First-principles data

| formula | space group | system | functional | remark | result | experiment |
|---|---|---|---|---|---|---|
| Te | P3_121 | +3.6% shear strain between [11-20] and [1-100] | WC | - | strain energy 2.759 meV/atom; tangential stress 0.763 GPa | - |
| Ti2Ta2Se7Te | Pm | -1% biaxial strain in the (001) plane | r2SCAN+D3(BJ) | - | length of lattice vector a 6.066 angstrom; cell length b 3.492 angstrom; cell length c 12.65 angstrom; mass per unit volume 7.054 g cm⁻³; mean nearest-neighbor separation 2.573 angstrom; shortest center-to-vertex distance in the Ta coordination polyhedron 2.586 angstrom | - |
| MnPtNiGa | F-43m | at 4 GPa | WC | - | DOS within ~0.2 eV of EF 0.614 states/eV per atom; mean Fermi velocity ⟨vF⟩ 4.656 10⁵ m/s; degree of spin polarisation around EF -28.76 %; largest local spin magnetic moment μ_spin 3.442 μB | - |
| AlGaP2Te4Se4 | P1 | -0.5% uniaxial strain along [100] | GLLB-SC | - | electron effective mass 0.64 m_e | - |
| Hf3Ge2 | P4/mbm | +6.75% shear strain between [001] and [110] | PBEsol | - | DOS within ~0.2 eV of EF 0.688 states/eV per atom; strain energy 29.20 meV/atom; tangential stress 7.476 GPa | - |
| C15H7Cl2N4O2 | P2_1/c | at 1 GPa | r2SCAN+D4 | - | cell volume per atom 10.8 Å3/atom | C15H7Cl2N4O2 (P21/c) at ambient pressure: volume = 11.85 Å³/atom (293 K, diffraction) |
| BaIrGa2 | R-3m | - | SevenNet-0 (machine-learned potential) | without LO-TO splitting | ω_max(Γ) 167 cm^-1 | - |
| LiAlSiGeO6 | P2 | +1% biaxial strain in the (010) plane, other dimensions held | HSE06 | - | mean nearest-neighbor separation 1.705 angstrom; shortest center-to-vertex distance in the Li coordination polyhedron 1.989 angstrom; distance from Li to its farthest first-shell neighbor 2.041 angstrom | - |
| COSe | R3m | +3% biaxial strain in the (10-10) plane | LDA | - | electron effective mass 1.21 m_e | - |
| UCuP2 | I4/mmm | +4.5% biaxial strain in the (001) plane | HSE06 | doubtful | cell volume per atom 17.8 Å3/atom | - |
| Ba2RuPbS6 | P4/mmm | - | r2SCAN+SOC | - | magnetic moment 0.31 Bohr magnetons per atom | - |
| Mg6Te5Se | C2/m | - | HSE06 | doubtful | electron effective mass 0.23 m_e | - |
| Zn2GeVAs4 | I-42m | - | r²SCAN | not the ground state | DOS within ~0.2 eV of EF 0.140 states/eV per atom; degree of spin polarisation around EF 82.30 %; largest local spin magnetic moment μ_spin 1.251 μB | - |
| KCO2H | Cmcm | - | HSE06 | - | calculated bandgap energy 6.20 eV | - |
| Y2ZnSnO6 | C2/m | - | HSE06 | - | calculated bandgap energy 4.26 eV | - |
| Re4Fe2PtPd3 | P4mm | - | HSE06 | - | DOS within ~0.2 eV of EF 0.568 states/eV per atom; degree of spin polarisation around EF 14.10 %; largest local spin magnetic moment μ_spin 3.084 μB | - |
| NaAlS2 | P-3m1 | - | PBEsol | - | mass per unit volume 2.656 g cm⁻³; mean nearest-neighbor separation 2.535 angstrom; length of lattice vector a 3.530 angstrom; cell length c 6.612 angstrom; mean distance between the sulfur site and the 3 closest atoms 2.433 angstrom | - |
| Hf2NbS3Te3 | P3m1 | -2% biaxial strain in the (0001) plane | EV93 | - | calculated bandgap energy 0.00 eV | - |
| C24H20ClNO2S2 | P-1 | - | vdW-DF-cx | doubtful: it includes the strain energy of another functional's geometry | E_form 0.00 eV/atom | - |
| Pu4LaCo3 | I4/mcm | - | PBEsol+SOC | - | DOS within ~0.4 eV of EF 2.682 states/eV per atom; largest local spin magnetic moment μ_spin 4.473 μB; maximum absolute local orbital moment 2.015 μB | - |
| Pt12CuNi2 | I4/m | - | PBEsol+DMFT | - | maximum long-time d-shell magnetic moment in the paramagnetic phase 0.387 μB; maximum instantaneous local moment of a d shell 1.048 μB; ratio of the quasiparticle effective mass to the band mass 1.225 | - |
| La4NiPt3Sn2 | Cm | - | r²SCAN | - | DOS within ~0.2 eV of EF 0.659 states/eV per atom | - |
| HfMnRhFe | P4222 | - | PBEsol | - | mass per unit volume 11.54 g cm⁻³; mean nearest-neighbor separation 2.605 angstrom; length of lattice vector a 6.087 angstrom; cell length c 6.092 angstrom | - |
| Ti3Nb2V2N7 | R3m | at 5 GPa | AM05 | - | DOS within ~0.4 eV of EF 0.565 states/eV per atom | - |